| crystal | symmetry | system | theory | remark | result | measured |
|---|---|---|---|---|---|---|
| Sn2Ga3RhY3 | - | slab model of the (10-10) surface, about 12 Å thick (on the ordered crystal's own axes), with Si for the outermost Sn | optB86b-vdW | - | WF 3.32 eV | - |
| In2Cu2NiRhZr2 | No. 115 | neutral Ni vacancy, 32-atom cell, from the pure elements | HSE06 hybrid DFT | doubtful: it includes the strain energy of another functional's geometry | energy of formation 1.35 eV | - |
| CaHfO3 | R-3 | - | r2SCAN meta-GGA | - | formation energy per atom -3.62 eV per atom | CaHfO3 (Pnma): formation enthalpy = -425.1 kcal/mol, or -3.687 eV/atom (298 K) |
| NbTaHf | No. 156 | - | r2SCAN meta-GGA | - | density of states N(E) averaged over approximately E_F ± 0.4 eV 1.223 states/eV per atom | - |
| Al3Ni2CoZr3 | - | slab model of the (10-10) surface, about 12 Å thick (on the ordered crystal's own axes) | DFT-LDA | - | theoretical electronic band gap 0.00 eV | - |
| ScYCTe | No. 186 | - | r2SCAN meta-GGA | - | unit-cell edge length a 3.733 Å; unit-cell edge length c 13.52 Å | - |
| Mg4YPt2 | P42/mnm | - | PET-OMAD-S (machine-learned potential) | - | Voigt–Reuss–Hill shear modulus 23.95 GPa; modulus of elasticity (Hill average) 64.35 GPa; second-order elastic constant C11 94.83 GPa; second-order elastic constant C12 54.59 GPa; second-order elastic constant C13 53.95 GPa; second-order elastic constant C33 102.8 GPa | - |
| RuNiCaGe2 | No. 119 | (100)-oriented surface, 4.0 Å film | r2SCAN+rVV10 | - | WF 4.41 eV | - |
| InSc2N3 | No. 59 | (010)-oriented surface, 9.1 Å film | BEEF-vdW | - | valence band maximum below the vacuum level 4.15 eV | - |
| MnZnCa3O6 | No. 167 | - | GAM | not the ground state | largest local magnetic moment (spin contribution) 2.960 μB | ordered moment = 2.43 μB (for Mn, neutron powder diffraction) |
| SnZnO2 | Pm | - | HSE06 hybrid DFT | - | theoretical largest eigenvalue gap in the neighborhood of the Fermi level 1.928 eV; theoretical HOMO-LUMO energy gap ΔE_HL 1.928 eV | - |
| Ta10Ge5Si | No. 97 | Ge-site Ga (9-fold site), 5% Ga | WC | - | density of states N(E) averaged over approximately E_F ± 0.4 eV 0.379 states/eV per atom | - |
| CoScBN | No. 129 | - | PET-OMat-S (machine-learned potential) | - | V/N 10.1 Å³ per atom | - |
| LuTaO4 | P2/c | S substituting for O (4-fold site), 1 in 16 | MACE-MPA-0 (machine-learned potential) | - | substitution energy E_sub 4.60 eV | - |
| Pb3Mg2S3Se2 | No. 8 | neutral S vacancy (site 1 of 3), 30-atom cell, from the pure elements | r2SCAN meta-GGA | - | energy of formation 2.95 eV | - |
| RuTa15 | No. 221 | neutral interstitial O, 32-atom cell | DFT (PBEsol) | - | density of states N(E) averaged over approximately E_F ± 0.4 eV 0.988 states/eV per atom | - |